Calculated properties

Formula	Space group	System	experimental value	Method	Remark	Result
CaInClBr2	Cmcm	(110) surface, 12.2 Å film	-	LDA	-	theoretical smallest direct gap 2.933 eV
CaMgSb	I4/mmm	(100) face, 4.4 Å thick	-	HSE06	-	theoretical smallest direct gap 0.558 eV
Cl₂CsFHg	P2₁/m	(010) face, 9.0 Å thick	-	sX-LDA	doubtful: the cells may differ in a second way, such as a distortion that only some of them made, so their differences needn't come from the stated change	theoretical smallest direct gap 3.960 eV
Br₅Fr₄Rb	Immm	-	-	HSEsol	-	theoretical smallest direct gap 4.879 eV
GaAs	P42/mnm	-	GaAs (F-43m): band gap 1.42 eV (300 K, bulk)	PBEsol	-	theoretical smallest direct gap 0.483 eV
Li2PtH6	Fm-3m	(111) surface, 3.8 Å film	-	HISS	-	theoretical smallest direct gap 6.130 eV
ClIPb	P4/nmm	(100) face, 14.2 Å thick	-	mBEEF	-	theoretical smallest direct gap 3.094 eV
KLiS	P63/mmc	(11-20) surface, 8.3 Å film	-	HSE06	-	theoretical smallest direct gap 3.310 eV
B₂C₂Mg	Pnnm	(001) face, 8.3 Å thick	-	PBEsol+D3(BJ)	-	theoretical smallest direct gap 1.458 eV
Be2HgZnSe4	Cm	(010) surface, 9.7 Å film	-	HISS+SOC	-	theoretical smallest direct gap 2.915 eV
AsInSeZn	R3m	(112̄0) face, 16.7 Å thick	-	HSE06	-	theoretical smallest direct gap 1.536 eV
As₅GaIn₄	I4̄	(100) face, 14.2 Å thick	In0.8Ga0.2As (alloy, zinc blende, F-43m): band gap 0.55 eV (film, 77 K, photoluminescence)	HSE06	-	theoretical smallest direct gap 1.330 eV
AsIn₂P	Pmc2₁	(010) face, 14.6 Å thick	-	HSE06	-	theoretical smallest direct gap 1.293 eV
Al₃AsSb₂	I4̄m2	(100) face, 4.3 Å thick	-	HSE06	-	theoretical smallest direct gap 2.033 eV
NiRb₂S₂	Immm	(010) face, 10.7 Å thick	-	r2SCAN	doubtful: the gap is so narrow that the bands may be crossed or inverted	theoretical smallest direct gap 0.452 eV
BiCaIO₂	I4mm	(100) face, 8.0 Å thick	-	HSE06	-	theoretical smallest direct gap 3.133 eV
Br₃CaIn	Cmcm	(110) face, 8.0 Å thick	-	HSE06	-	theoretical smallest direct gap 3.768 eV
At₂Br	C2	atomically thin sheet, 4-layer slab	-	HSE06+D3(BJ)	-	theoretical smallest direct gap 1.612 eV
CdIn4P4Se	R3m	-	-	HSE12	-	theoretical smallest direct gap 1.499 eV
BeCd₂S₄Zn	R3m	(112̄0) face, 7.7 Å thick	-	PBEsol	-	theoretical smallest direct gap 2.128 eV
AuNSr₂	P2₁/m	(010) face, 7.8 Å thick	-	HISS	doubtful: the gap is so narrow that the bands may be crossed or inverted	theoretical smallest direct gap 0.112 eV
Ag₂Br₄Pb	C2/m	-	-	HSE06	-	theoretical smallest direct gap 3.649 eV; directionally averaged hole effective mass (harmonic mean) 1.663 m_0
RbAuCdS2	Pcca	-	-	HSE06	-	theoretical smallest direct gap 3.359 eV
In2TeSe	P63mc	sheet, 2 layers	-	HSE06+D3	-	theoretical smallest direct gap 1.545 eV; directionally averaged hole effective mass (harmonic mean) 2.729 m_0
ClSbSe	P6₃mc	atomically thin sheet, layer number N = 1	-	HSE06+D3	-	theoretical smallest direct gap 2.330 eV
2H-CdI₂	P3̄m1	-	CdI2 (P63mc): smallest direct gap 3.8 eV (at an unstated temperature, by optical reflectivity, on a single crystal)	rev-vdW-DF2	-	theoretical smallest direct gap 2.359 eV
Mg₂O₃Zn	Cmc2₁	(100) face, 4.9 Å thick	-	HSE06	-	theoretical smallest direct gap 3.795 eV
CdSTe₂Zn₂	Imm2	(100) face, 12.6 Å thick	-	PBEsol	-	theoretical smallest direct gap 1.345 eV
BaClN₃	P2₁/m	(010) face, 6.7 Å thick	-	r2SCAN	-	theoretical smallest direct gap 4.474 eV
alpha-OsP₄	P2₁/c	(010) face, 4.7 Å thick	bulk OsP4 (h, triclinic, P-1): band gap 0.6 eV (powder, 450 to 500 K, thermal gap, twice the resistivity activation energy, resistivity vs temperature)	r2SCAN	-	theoretical smallest direct gap 0.439 eV
CaO₂Zn	P3₁21	(101̄0) face, 11.0 Å thick	-	HSE06	-	theoretical smallest direct gap 3.771 eV
BaZnO2	Pna21	(010) surface, 11.0 Å film	-	HSE12	-	theoretical smallest direct gap 3.892 eV